{"formula": "Ta2MoVC4", "sg": "C2/m", "case": "-1% biaxial strain in the (001) plane", "xc": "PBE", "atomic volume [Å³/atom]": 10.3}
{"formula": "MnFePtNi", "sg": "Pmm2", "case": "-1.5% biaxial strain in the (001) plane", "xc": "PBE", "atomic volume [Å³/atom]": 13.0}
{"formula": "Pd5Ni3", "sg": "Cmm2", "xc": "EAM (force field)", "atomic volume [Å³/atom]": 13.6}
{"formula": "KRbCd2F6", "sg": "Fm-3m", "xc": "PBE", "atomic volume [Å³/atom]": 18.0}
{"formula": "Ag2InGe", "sg": "Fm-3m", "xc": "PET-OMat-S (machine-learned potential)", "atomic volume [Å³/atom]": 20.2}
{"formula": "spinel zinc chromite", "case": "spins ferromagnetic", "xc": "PBEsol", "atomic volume [Å³/atom]": 10.2, "measured": "ZnCr2O4 (Fd-3m): volume = 10.32 Å³/atom (298 K, diffraction)"}
{"formula": "WMoAl10", "sg": "P312", "case": "at 4 GPa", "xc": "r²SCAN", "atomic volume [Å³/atom]": 14.7}
{"formula": "Zn2SSe", "sg": "Cm", "xc": "PBE", "atomic volume [Å³/atom]": 21.9}
{"formula": "BaMnPSb", "sg": "I4/mmm", "xc": "SevenNet-0 (machine-learned potential)", "atomic volume [Å³/atom]": 25.7}
{"formula": "SnSi3O8", "sg": "C2", "case": "+1.5% biaxial strain in the (001) plane", "xc": "rigid-ion Morse (force field)", "atomic volume [Å³/atom]": 15.3}
{"formula": "Ta2N2PCl", "sg": "Pc", "case": "-1% biaxial strain in the (010) plane", "xc": "PET-MAD-S 1.6 (machine-learned potential)", "atomic volume [Å³/atom]": 14.1}
{"formula": "In3Ga2Al2P7", "sg": "R3m", "case": "+2.4% biaxial strain in the (10-10) plane", "xc": "LDA", "atomic volume [Å³/atom]": 22.6}
{"formula": "MgZn2O3", "sg": "P3m1", "case": "+2.25% biaxial strain in the (0001) plane", "xc": "SevenNet-l3i5 (machine-learned potential)", "atomic volume [Å³/atom]": 12.6}
{"formula": "ZnVO3", "sg": "Cmcm", "xc": "r²SCAN", "atomic volume [Å³/atom]": 14.0}
{"formula": "SrTiO3 (strontium titanium trioxide)", "sg": "Amm2", "case": "-1% biaxial strain in the (010) plane", "xc": "PBE", "atomic volume [Å³/atom]": 12.2, "measured": "unstrained SrTiO3 (Pm-3m): volume = 11.85 Å³/atom (diffraction)"}
{"formula": "Ti5TaAl2C4", "sg": "P3m1", "case": "-1.2% biaxial strain in the (0001) plane", "xc": "PBEsol", "atomic volume [Å³/atom]": 12.3}
{"formula": "Zn2InAl3O8", "sg": "R-3m", "xc": "PBEsol", "atomic volume [Å³/atom]": 10.3}
{"formula": "CdMnTe2", "sg": "R-3m", "xc": "MACE-MPA-0 (machine-learned potential)", "atomic volume [Å³/atom]": 26.7}
{"formula": "In3AlO6", "sg": "R3", "case": "-1% biaxial strain in the (10-10) plane", "xc": "SevenNet-0 (machine-learned potential)", "atomic volume [Å³/atom]": 11.9}
{"formula": "rock-salt ZrN", "sg": "Fm-3m", "case": "-3% biaxial strain in the (001) plane", "xc": "RPBE", "atomic volume [Å³/atom]": 11.7, "measured": "unstrained ZrN (Fm-3m): volume = 11.99 Å³/atom (diffraction)"}
{"formula": "WMoSe2Te2", "sg": "P-6m2", "case": "+2% uniaxial strain along [11-20]", "xc": "rev-vdW-DF2", "atomic volume [Å³/atom]": 23.1}
{"formula": "Ge2Si3", "sg": "C2/m", "case": "+1% biaxial strain in the (001) plane", "xc": "PET-MAD-S 1.6 (machine-learned potential)", "atomic volume [Å³/atom]": 21.4}
{"formula": "MgZnO2", "sg": "P-4m2", "case": "at 5 GPa", "xc": "r2SCAN+D3(BJ)", "atomic volume [Å³/atom]": 11.3}
{"formula": "GeBi2SeTe3", "sg": "Imm2", "xc": "PBEsol", "atomic volume [Å³/atom]": 31.6}